[HSE06@PBE] LaYNb2O8 (C2): calculated largest energy gap near the Fermi level = 5.753 eV, calculated ε(lowest unoccupied) − ε(highest occupied) = 5.753 eV
[optB88-vdW] Al4TaTi (Amm2), neutral vacancy on the Al sublattice (V_Al) (site 2 of 4), 36-atom cell, from the pure elements (remark: doubtful: it includes the strain energy of another functional's geometry): formation energy = 1.44 eV
[PBE] GeHfO4(0 1 0) surface (P21/m), 7.8 Å film: IP = 7.13 eV
[PBE] TiTaO4(0 1 0) surface (Cmmm), 13.6 Å film: DOS within ~0.2 eV of E_F = 0.416 states/eV per atom, spin polarization ratio near the Fermi energy = 70.03 %, maximum spin magnetic moment on a single atom = 0.419 μ_B
[r2SCAN+rVV10] GaB6As (C2): DOS within ~0.4 eV of E_F = 0.121 states/eV per atom
[r2SCAN] iron(III) oxide (Fe2O3) (R-3c), (0001) facet, 8.8 Å film (remark: doubtful: it includes the strain energy of another functional's geometry): surface energy σ = 0.47 J/m2 [experimental value: Fe2O3 (haematite, R-3c): mean surface energy = 1.357 J/m² (surface free energy in vacuo)]
[LDA] D023 zirconium trialuminide (I4/mmm), neutral vacancy on the Al sublattice (V_Al) (site 2 of 3), 40-atom cell: DOS within ~0.4 eV of E_F = 0.317 states/eV per atom
[LDA] In2GeCl3I3 (R3m): volume per atom = 29.4 Å³ per atom
[rev-vdW-DF2] Sn2CdZn3O8 (Pm), neutral O interstitial (O_i), 28-atom cell: calculated largest energy gap near the Fermi level = 0.751 eV, calculated ε(lowest unoccupied) − ε(highest occupied) = 0.751 eV
[HSE06] Zn2CaP2(11-20) surface (P-3m1), 8.0 Å film: IP = 4.56 eV [experimental value: Zn2CaP2 (P-3m1): ionisation energy = 5 eV (powder, photoelectron yield spectroscopy)]
[HSEsol] 1T-SnSSe, 2D sheet, 2 layers (remark: doubtful): conduction band minimum below the vacuum level = 4.97 eV
[LDA] MoSSe (P-6m2), neutral Se vacancy, 24-atom cell: calculated largest energy gap near the Fermi level = 0.331 eV, calculated ε(lowest unoccupied) − ε(highest occupied) = 0.331 eV [experimental value: MoSSe (Janus 1H monolayer, P3m1): optical gap = 1.75 eV (monolayer, 77 K, photoluminescence)]
[PBEsol] Ag2BaS2 (P-3m1), K atom occupying a Ba lattice site (K_Ba), 16.7% K: lattice parameter a = 4.267 Å, unit-cell parameter c = 7.186 Å, average distance from the impurity site to the 6 nearest atoms = 3.123 Å, relative change in volume per atom = -0.628 %
[PBEsol+U] Zn2MgO3 (Cmc21): reciprocal of the direction-averaged inverse hole effective mass = 0.769 m_0
[PBEsol] Si3C (P-4m2), As atom occupying a Si lattice site (As_Si) (next to 4 Si), under +1.2% of biaxial strain in the (001) plane, 1 in 24: DOS within ~0.4 eV of E_F = 0.109 states/eV per atom
[vdW-DF2] ordered Sc0.5In0.5N(0 1 0) surface (C2/m), 4.9 Å film (remark: doubtful: it includes the strain energy of another functional's geometry): surface energy σ = 1.88 J/m2
[PBEsol] InAlPAs (I212121): electron effective mass m* = 0.10 m_0
[r2SCAN+rVV10] rutile TiO2 (P42/mnm), (100) surface, 4.6 Å film: conduction band minimum below the vacuum level = 4.71 eV [experimental value: TiO2 (rutile, P42/mnm): electron affinity = 4 eV (single crystal, vacuum-reduced n-type, derived using Au work function 4.9 eV, Au Schottky barrier height)]
[SevenNet-0 (machine-learned potential)] manganese bismuth (MnBi) (P63/mmc), (10-10) facet, 11.2 Å film: surface energy σ = 0.62 J/m2
[vdW-DF-cx] Sn2GeSe6 (C2/m), sheet, 3 layers: conduction band minimum below the vacuum level = 5.61 eV
[PBEsol] SiC3 (R3m), under -0.75% of biaxial strain in the (0001) plane ({111} on the underlying cubic axes): lattice parameter a = 2.799 Å, unit-cell parameter c = 14.07 Å
[HSE03] ordered Ge0.5Si2.5N4 (Pm), neutral vacancy on the N sublattice (V_N) (site 5 of 8), 28-atom cell: calculated ε(lowest unoccupied) − ε(highest occupied) = 0.000 eV
[HSE03] Ga6AlScO12 (P1): calculated electronic band gap = 4.00 eV
[LAK] ordered Sn0.1875Si0.3125Ge0.5 (Pmm2): calculated largest energy gap near the Fermi level = 0.461 eV, calculated ε(lowest unoccupied) − ε(highest occupied) = 0.461 eV
[PBEsol] Zn3HgCdS5 (R3m): Debye temperature (elastic) = 253.3 K
[rev-vdW-DF2] InLiCs2Cl6 (Fm-3m): calculated largest energy gap near the Fermi level = 2.914 eV, calculated ε(lowest unoccupied) − ε(highest occupied) = 2.914 eV
[PBEsol] Ag4SrAsSb (R3m), neutral vacancy on the Sr sublattice (V_Sr), 28-atom cell: average outward movement of the atoms coordinating the defect site = -0.017 Å, maximum displacement of a host atom from its unrelaxed position = 0.148 Å
[GW (G0W0 from PBE)] GaAlLi2C2 (P-4m2): calculated electronic band gap = 1.44 eV
[PBE+D3(BJ)] HfZrN2Cl2 (C2/m): volume per atom = 17.0 Å³ per atom
[PBEsol] CaMg2Sb2 (P-3m1), (0001) surface, 14.9 Å film: calculated electronic band gap = 1.11 eV
[MACE-MPA-0 (machine-learned potential)] BaSi (Cmcm), (001) surface, 10.4 Å film: surface energy σ = 0.48 J/m2
[GW (G0W0 from PBE)] zinc-blende gallium nitride: calculated electronic band gap = 2.54 eV [experimental value: band gap = 3.3 eV (zincblende, low temperature)]